{"compound": "ScBi2MnO6", "space_group": "R3", "method": "SevenNet-l3i5 (machine-learned potential)", "volume [Å³ per atom]": 13.5}
{"compound": "SrTiO3", "space_group": "R3m", "measured": "SrTiO3 (Pm-3m): volume 11.91 Å³/atom (diffraction)", "method": "MACE-MPA-0 (machine-learned potential)", "volume [Å³ per atom]": 12.4}
{"compound": "Rb2InCuCl6", "space_group": "Fm-3m", "system": "+1.2% biaxial strain in the (001) plane", "method": "PET-OMAD-S (machine-learned potential)", "volume [Å³ per atom]": 25.2}
{"compound": "HfPtS4", "space_group": "P2/m", "method": "PBE+D3(BJ)", "volume [Å³ per atom]": 19.7}
{"compound": "SnS2", "space_group": "Fd-3m", "method": "DFT-PBE", "volume [Å³ per atom]": 24.5}
{"compound": "ordered Sn0.5Ge0.5", "space_group": "R-3m", "system": "+1% biaxial strain in the (0001) plane", "method": "revTPSS", "volume [Å³ per atom]": 29.6}
{"compound": "Pb4S2SeTe", "space_group": "P3m1", "method": "DFT-PBEsol", "volume [Å³ per atom]": 35.7}
{"compound": "ordered AlP0.5As0.5", "space_group": "R3m", "system": "-1.2% biaxial strain in the (11-20) plane", "method": "DFT-r2SCAN", "volume [Å³ per atom]": 21.4}
{"compound": "TiO2", "space_group": "P6_222", "system": "+1% biaxial strain in the (10-10) plane", "measured": "unstrained TiO2 (P42/mnm): volume 10.41 Å³/atom (diffraction)", "method": "optB88-vdW", "volume [Å³ per atom]": 20.1}
{"compound": "4H-SiC", "space_group": "P6_3mc", "system": "-0.8% biaxial strain in the (0001) plane", "measured": "unstrained SiC (R3m): volume 10.35 Å³/atom (diffraction)", "method": "EDIP (force field)", "volume [Å³ per atom]": 10.3}
{"compound": "CsBiF6", "space_group": "R-3", "measured": "volume 18.78 Å³/atom (diffraction)", "method": "DFT-PBE", "volume [Å³ per atom]": 20.8}
{"compound": "WTiO4", "space_group": "Cmmm", "system": "at 8 GPa", "method": "optB88-vdW", "volume [Å³ per atom]": 10.6}
{"compound": "ordered In0.5GaAl0.5O3", "space_group": "R3", "system": "-3% biaxial strain in the (0001) plane", "method": "MACE-MPA-0 (machine-learned potential)", "volume [Å³ per atom]": 10.0}
{"compound": "Cr", "space_group": "Im-3m", "measured": "volume 11.99 Å³/atom (diffraction)", "method": "DFT-r2SCAN", "volume [Å³ per atom]": 11.2}
{"compound": "monoclinic GaAlO3", "space_group": "C2/m", "system": "-1% biaxial strain in the (001) plane", "method": "DFT-PBEsol", "volume [Å³ per atom]": 10.0}
{"compound": "ordered MoS0.5Se1.5", "space_group": "P3m1", "system": "-0.75% biaxial strain in the (0001) plane", "method": "GFN1-xTB (tight binding)", "remark": "doubtful: it relaxed to a cell whose proportions differ from the given one's by over 8%", "volume [Å³ per atom]": 19.4}